First-principles data

r2SCAN run on CdPtS3 (R-3) finished: shear modulus of elasticity = 16 GPa, tensile modulus = 45 GPa
r2SCAN run on R-Nb2O5 finished: shear modulus of elasticity = 55 GPa, tensile modulus = 149 GPa; vs observed: Nb2O5 (P2/m): shear modulus = 58.5 GPa (polycrystal, 295 K, sonic resonance); Nb2O5 (phase not stated): Young's modulus = 150 GPa (ceramic, 293 K, hot pressed, approximate value)
r2SCAN+U run on Li2VO3 (C2/c, no. 15) finished: shear modulus of elasticity = 48 GPa, tensile modulus = 122 GPa
r2SCAN+U run on Zn4MnO5 (I-4m2, no. 119) finished: shear modulus of elasticity = 37 GPa, tensile modulus = 102 GPa
r2SCAN run on KUS3 (I4/mcm, no. 140) finished: shear modulus of elasticity = 29 GPa, tensile modulus = 73 GPa
r2SCAN run on W3NiB3 (Cmcm) finished: shear modulus of elasticity = 215 GPa, tensile modulus = 535 GPa
r2SCAN+rVV10 run on Li2CaSi4S4 (P-3m1, no. 164) finished: shear modulus of elasticity = 34 GPa, tensile modulus = 85 GPa
r2SCAN run on NaFe(SeO3)2 (P-3m1, no. 164) finished: shear modulus of elasticity = 25 GPa, tensile modulus = 64 GPa
r2SCAN run on SrMgMo4O14 (P-1, no. 2) finished: shear modulus of elasticity = 20 GPa, tensile modulus = 48 GPa
r2SCAN+rVV10 run on Na3SbSe3 (P213, no. 198) finished: shear modulus of elasticity = 13 GPa, tensile modulus = 33 GPa
r2SCAN run on Ca3(BO3)2 (Pnnm, no. 58) finished: shear modulus of elasticity = 50 GPa, tensile modulus = 128 GPa
r2SCAN run on ScFeRh2 (P4/mmm, no. 123) finished: shear modulus of elasticity = 66 GPa, tensile modulus = 176 GPa
r2SCAN run on Si4B3O11N (P-6, no. 174) finished: shear modulus of elasticity = 29 GPa, tensile modulus = 70 GPa
r2SCAN run on SrGd3Ti4O12 (Pm) finished: shear modulus of elasticity = 85 GPa, tensile modulus = 221 GPa
r2SCAN run on Ba3(AsO4)2 (R-3m, no. 166) finished: shear modulus of elasticity = 36 GPa, tensile modulus = 94 GPa
r2SCAN+rVV10 run on Ag2GeTe3 (Cmc21, no. 36) finished: shear modulus of elasticity = 14 GPa, tensile modulus = 37 GPa
r2SCAN run on MgBe2Ti4N6 (R3m, no. 160) finished: shear modulus of elasticity = 187 GPa, tensile modulus = 449 GPa
r2SCAN run on Nb6GaGe (Pm-3) finished: shear modulus of elasticity = 56 GPa, tensile modulus = 152 GPa
r2SCAN run on GeNb9O9Cl20F (Cm, no. 8) finished: shear modulus of elasticity = 15 GPa, tensile modulus = 36 GPa
r2SCAN+rVV10 run on ordered Sn0.5Ge0.5Se0.5S0.5 (P21/m, no. 11) finished: shear modulus of elasticity = 20 GPa, tensile modulus = 48 GPa
r2SCAN+rVV10 run on Ru2TiGe (P4/mmm, no. 123) finished: shear modulus of elasticity = 102 GPa, tensile modulus = 269 GPa
r2SCAN+rVV10 run on LiBSe2 (P-4m2) finished: shear modulus of elasticity = 28 GPa, tensile modulus = 74 GPa
r2SCAN run on C14 VBe2 (P63/mmc, no. 194) finished: shear modulus of elasticity = 135 GPa, tensile modulus = 314 GPa
r2SCAN run on Ba2Hf3O8 (C2/m, no. 12) finished: shear modulus of elasticity = 42 GPa, tensile modulus = 113 GPa
r2SCAN run on Pd2AuBe3 (P-3m1, no. 164) finished: shear modulus of elasticity = 49 GPa, tensile modulus = 135 GPa
r2SCAN+rVV10 run on w-AlN finished: shear modulus of elasticity = 132 GPa, tensile modulus = 328 GPa; vs observed: shear modulus = 137 GPa (ceramic, 298 K, hot-pressed), Young's modulus = 345 GPa (hexagonal)
r2SCAN+U run on Lu2Mo2O7 (I41/a, no. 88) finished: shear modulus of elasticity = 94 GPa, tensile modulus = 244 GPa
r2SCAN run on Cu2Re3O9 (P6/mmm) finished: shear modulus of elasticity = 61 GPa, tensile modulus = 164 GPa
r2SCAN+rVV10 run on Ba3PdO4 (I4/mmm, no. 139) finished: shear modulus of elasticity = 35 GPa, tensile modulus = 93 GPa
r2SCAN run on Sr5Ga6O14 (P21/c, no. 14) finished: shear modulus of elasticity = 37 GPa, tensile modulus = 100 GPa
r2SCAN run on W5Si9P (I4mm, no. 107) finished: shear modulus of elasticity = 186 GPa, tensile modulus = 440 GPa
r2SCAN+rVV10 run on VS3 (P21/m) finished: shear modulus of elasticity = 25 GPa, tensile modulus = 64 GPa